cristobalite-type AsBO4, +3% biaxial strain in the (001) plane, other dimensions held; optB86b-vdW; computed bandgap energy: 4.2 eV
Li7Sn2 (Cmmm), +1.5% uniaxial strain along [010], other dimensions held; LDA; DOS within ~0.4 eV of EF: 0.168 states/eV per atom
Ag2AuBi (F-43m); PBE (remark: doubtful: the k-mesh, or the interpolation on it, may be too coarse); DOS within ~0.2 eV of EF: 0.495 states/eV per atom; Fermi-surface average of vF: 6.934 10⁵ m/s
Li6FeB4O10 (P-1); r2SCAN; magnetic moment: 0.2 μ_B/atom
Al4SSe3 (Cm); PET-OMat-S+D3(BJ) (machine-learned potential); B0: 29 GPa
dhcp Pd (P63/mmc); r2SCAN; mean atomic volume: 15 Å³/atom [experiment: Pd (Fm-3m): volume = 14.75 Å³/atom (diffraction)]
AuNiZn2 (Fm-3m); MACE-MPA-0 (machine-learned potential) (remark: doubtful: the cell is unstable against strain in DFT); c11: 122.3 GPa; c12: 137.1 GPa; c44: 63.91 GPa
Co2FeNi (Pmm2); MEAM (force field) (remark: without LO-TO splitting); highest phonon wavenumber at q = 0 (without LO–TO splitting): 293 1/cm
GeO8Si3 (C2/m), +0.5% biaxial strain in the (100) plane; SevenNet-0+D3(BJ) (machine-learned potential); total energy per atom referenced to zero strain: 0.662 meV atom⁻¹; direction-averaged in-plane stress σip (positive for tension): 2.560 GPa
C3MoNbW (P-6m2), P-6m2 order with 0% unlike pairs; PBE; DOS within ~0.4 eV of EF: 0.377 states/eV per atom
InBN2 (P3m1); PBE; ΔHf: 0.2 eV atom⁻¹
Cu2Hg3Pt3 (P4mm), -1% biaxial strain in the (001) plane; PBEsol; (001) out-of-plane strain: 1.598 %
O7Sc3Ta (C2221); PBE; computed bandgap energy: 3.4 eV
AlC2GaMn6 (P4/mmm); PBE; magnetic moment: 0.8 μ_B/atom
AlAsGaN (P-6m2); PET-OMAD-S (machine-learned potential); ΔHf: 0.2 eV atom⁻¹
NaLiClBr (R3m), -2.25% uniaxial strain along [0001], other dimensions held; HSE06@PBE; computed direct band gap: 5.736 eV